Computed values

crystal	space group	case	observed	theory	remark	result
Zn2Mo3O8	P63mc	tin substituting for molybdenum (Sn_Mo), 1 in 6	undoped Zn2Mo3O8 (P63mc): band gap 1.55 eV (single crystal, photoelectrochemical photocurrent spectrum)	HSEsol+SOC	doubtful: this method may have relaxed the cell to another structure than the given one	theoretical largest eigenvalue gap in the neighborhood of the Fermi level 1.265 eV; theoretical HOMO-LUMO energy gap ΔE_HL 1.265 eV
KTaO3 (KTO)	Cmmm	-	KTaO3 (Pm-3m): band gap 3.5 eV (powder, diffuse reflectance)	DFT (LDA)	-	theoretical largest eigenvalue gap in the neighborhood of the Fermi level 2.074 eV; theoretical HOMO-LUMO energy gap ΔE_HL 2.074 eV
V3O7 (trivanadium heptoxide)	Pmmn	-	-	HISS	doubtful	theoretical largest eigenvalue gap in the neighborhood of the Fermi level 3.049 eV
ScBiSb2Te6	Cm	neutral missing antimony atom (v_Sb) (site 1 of 2), 30-atom cell	-	r²SCAN+D3(BJ)	-	theoretical largest eigenvalue gap in the neighborhood of the Fermi level 0.861 eV; theoretical HOMO-LUMO energy gap ΔE_HL 0.000 eV
ZrRuFeSn	F-43m	-	-	DFT-HSE06	-	theoretical largest eigenvalue gap in the neighborhood of the Fermi level 1.274 eV; theoretical HOMO-LUMO energy gap ΔE_HL 1.274 eV
ordered Mg0.2Hg0.8Se0.2Te0.8	Imm2	neutral antisite selenium on the mercury sublattice (Se_Hg) (site 1 of 4), 30-atom cell	-	M06-SX	-	theoretical largest eigenvalue gap in the neighborhood of the Fermi level 1.124 eV; theoretical HOMO-LUMO energy gap ΔE_HL 1.124 eV
KSr2InBr6	R3	tellurium substituting for bromine (Te_Br) (site 1 of 2), 1 in 18	-	CAM-B3LYP	doubtful	theoretical largest eigenvalue gap in the neighborhood of the Fermi level 3.804 eV
AgGaSTe	Cc	-	-	DFT-HSE06	-	theoretical largest eigenvalue gap in the neighborhood of the Fermi level 1.572 eV; theoretical HOMO-LUMO energy gap ΔE_HL 1.572 eV
CuIn3P2S2	P-4m2	lead substituting for indium (Pb_In) (next to 2 P and 2 S), 1 in 12	-	DFT-HSE06	-	theoretical largest eigenvalue gap in the neighborhood of the Fermi level 0.315 eV; theoretical HOMO-LUMO energy gap ΔE_HL 0.000 eV
monazite-type lanthanum vanadate	-	sulfur substituting for oxygen (S_O) (site 2 of 4), 1 in 16	undoped LaVO4 (monoclinic monazite, P21/c): band gap 3.5 eV (powder)	DD-RSH-CAM	-	theoretical largest eigenvalue gap in the neighborhood of the Fermi level 5.395 eV; theoretical HOMO-LUMO energy gap ΔE_HL 5.395 eV
LiNbO3-type zinc metagermanate	R3c	-	-	DFT (LDA)	-	theoretical largest eigenvalue gap in the neighborhood of the Fermi level 1.664 eV; theoretical HOMO-LUMO energy gap ΔE_HL 1.664 eV
ZnGaAlSe3Te	P1	arsenic substituting for tellurium (As_Te), 1 in 5	-	DFT-HSE06	-	theoretical largest eigenvalue gap in the neighborhood of the Fermi level 1.298 eV; theoretical HOMO-LUMO energy gap ΔE_HL 1.298 eV; cell spin magnetic moment 1 Bohr magnetons; highest spin magnetic moment among all atomic sites 0.430 Bohr magnetons
Ag2CdSnS2Se2	C2	neutral Sn interstitial, 32-atom cell	-	B1WC	-	theoretical largest eigenvalue gap in the neighborhood of the Fermi level 1.139 eV; theoretical HOMO-LUMO energy gap ΔE_HL 1.139 eV
2H-tungsten disulphide	P63/mmc	neutral argon interstitial (Ar_i), 24-atom cell	WS2 (layered van der Waals crystal, P63/mmc): band gap 1.4 eV (300 K, ionic liquid-gated ambipolar transistor transfer curves)	rev-vdW-DF2	-	theoretical largest eigenvalue gap in the neighborhood of the Fermi level 0.694 eV; theoretical HOMO-LUMO energy gap ΔE_HL 0.694 eV
chalcopyrite MgSiP2	I-42d	Ru substituting for Si, 1 in 10	undoped MgSiP2 (chalcopyrite, I-42d): band gap 2.34 eV (UV-vis-NIR transmittance)	r²SCANh	-	theoretical largest eigenvalue gap in the neighborhood of the Fermi level 1.351 eV; theoretical HOMO-LUMO energy gap ΔE_HL 1.351 eV
CsPbInCl6	P312	-	-	DFT-HSE06	-	theoretical largest eigenvalue gap in the neighborhood of the Fermi level 4.590 eV; theoretical HOMO-LUMO energy gap ΔE_HL 4.590 eV
Pb7F12Br2	P-6	-	-	optB88-vdW	-	theoretical largest eigenvalue gap in the neighborhood of the Fermi level 4.085 eV; theoretical HOMO-LUMO energy gap ΔE_HL 4.085 eV
Cs2InCrI6	Fm-3m	neutral missing cesium atom (v_Cs), 40-atom cell	-	r²SCAN+rVV10	not the ground state; doubtful: the moment doesn't fit the electron count, so bands are partly filled on this k-mesh	theoretical largest eigenvalue gap in the neighborhood of the Fermi level 0.261 eV; theoretical HOMO-LUMO energy gap ΔE_HL 0.000 eV
ordered Mg0.5Zn1.5SiO4	Imm2	gold substituting for magnesium (Au_Mg), 1 in 4	-	DFT-r2SCAN	-	theoretical largest eigenvalue gap in the neighborhood of the Fermi level 2.368 eV; theoretical HOMO-LUMO energy gap ΔE_HL 0.197 eV
zinc-blende cadmium sulphide	-	strontium substituting for cadmium (Sr_Cd), 1 in 16	undoped CdS (sphalerite, F-43m): band gap 2.42 eV (298 K)	DSH	-	theoretical largest eigenvalue gap in the neighborhood of the Fermi level 2.804 eV; theoretical HOMO-LUMO energy gap ΔE_HL 2.804 eV
Tl2Cr2PbO8	R-3m	neutral antisite chromium on the thallium sublattice (Cr_Tl), 26-atom cell	-	DFT-HSE06	-	theoretical largest eigenvalue gap in the neighborhood of the Fermi level 0.998 eV; theoretical HOMO-LUMO energy gap ΔE_HL 0.998 eV; cell spin magnetic moment 5 Bohr magnetons; highest spin magnetic moment among all atomic sites 2.323 Bohr magnetons
tetragonal calcium tungsten oxide	-	yttrium substituting for calcium (Y_Ca), 25% Y	-	optB88-vdW	-	theoretical largest eigenvalue gap in the neighborhood of the Fermi level 3.717 eV; theoretical HOMO-LUMO energy gap ΔE_HL 0.000 eV
ordered AlSb0.75P0.25	P-43m	-	-	DFT-r2SCAN	-	theoretical largest eigenvalue gap in the neighborhood of the Fermi level 1.213 eV; theoretical HOMO-LUMO energy gap ΔE_HL 1.213 eV
4H-GeC	P63mc	neutral Ge-on-C antisite (site 1 of 2), 32-atom cell	-	GW (G0W0@r²SCAN)	-	theoretical largest eigenvalue gap in the neighborhood of the Fermi level 1.762 eV; theoretical HOMO-LUMO energy gap ΔE_HL 1.762 eV